First-principles data

* B1 lead monotelluride, +2.4% [110]/[001] shear strain: HSE06 calculated bandgap energy 1.01 eV [experiment: unstrained PbTe (NaCl type, Fm-3m): band gap = 0.29 eV (at L)]
* Ru2Al3 (#139), uniaxial [100] strain of +0.75%: HSE06 calculated bandgap energy 0.00 eV
* C10H4Cl5NO2S (#2), uniaxial [001] strain of -3%: HSE06+D3(BJ) calculated bandgap energy 3.24 eV
* Ba3Sr2CaPd3Ag3 (C2), -1% biaxial strain in the (100) plane: rev-vdW-DF2 calculated bandgap energy 0.00 eV
* YSc2In2N5 (R3m), +1.5% uniaxial strain along [0001]: PBEsol calculated bandgap energy 0.58 eV
* Sn2Te2Se (#36), constrained to the Ge2Te2Se lattice: SG4 calculated bandgap energy 0.00 eV
* KAgHgS2 (C2/m), +1.5% biaxial strain in the (010) plane: HSE06 calculated bandgap energy 1.20 eV
* Nb2VNi (#40), uniaxial [010] strain of +1.6%: PBEsol calculated bandgap energy 0.00 eV
* FeCoNi3 (#63): r2SCAN calculated bandgap energy 0.00 eV
* AuSbSe (C2/m): HSE06 calculated bandgap energy 0.00 eV
* V3MoC4 (Imma): PBEsol calculated bandgap energy 0.00 eV
* C2H6Hg2O6Te2 (#15), under an applied pressure of 6 GPa: HSE06+D3 (remark: doubtful: two programs disagree under rVV10) calculated bandgap energy 2.89 eV
* Bi3Se3O2 (I4/mmm), at 2 GPa: r2SCAN+D3(BJ) calculated bandgap energy 0.58 eV
* monoclinic AgCNS, uniaxial [100] strain of -3%: GW (G0W0 from r2SCAN) calculated bandgap energy 3.85 eV [experiment: AgCNS (C2/c): band gap = 3.4 eV (powder, nanostructure, diffuse reflectance)]
* InAl4P4As (R3m): vdW-DF3-opt1 calculated bandgap energy 1.21 eV
* Sr3Zn (#123), biaxially strained by +3% in the (001) plane, cell otherwise fixed: HSE06 calculated bandgap energy 0.00 eV
* CsCrAs2S7 (C2), on the lattice of CsCrP2S7: HSE06 calculated bandgap energy 2.55 eV
* BaLi4Sb2 (#166), +2.25% [0001]/[11-20] shear strain: HSE03 calculated bandgap energy 0.83 eV
* FeRh2Al4 (#139): WC calculated bandgap energy 0.00 eV
* CuAgCdGeSe2Te2 (#1), uniaxial [010] strain of -2%: PBEsol (remark: doubtful: the gap is so narrow that the bands may be crossed or inverted) calculated bandgap energy 0.07 eV
* Lu2C (#166): HSE06 calculated bandgap energy 0.00 eV
* ZrSe2O6 (#164), +3% equibiaxial strain in (0001): SCAN+rVV10 calculated bandgap energy 4.18 eV
* thortveitite-type scandium digermanate, under an applied pressure of 9 GPa: HSE06 calculated bandgap energy 6.68 eV
* W2MoO6 (#162): MS-PBEl calculated bandgap energy 0.00 eV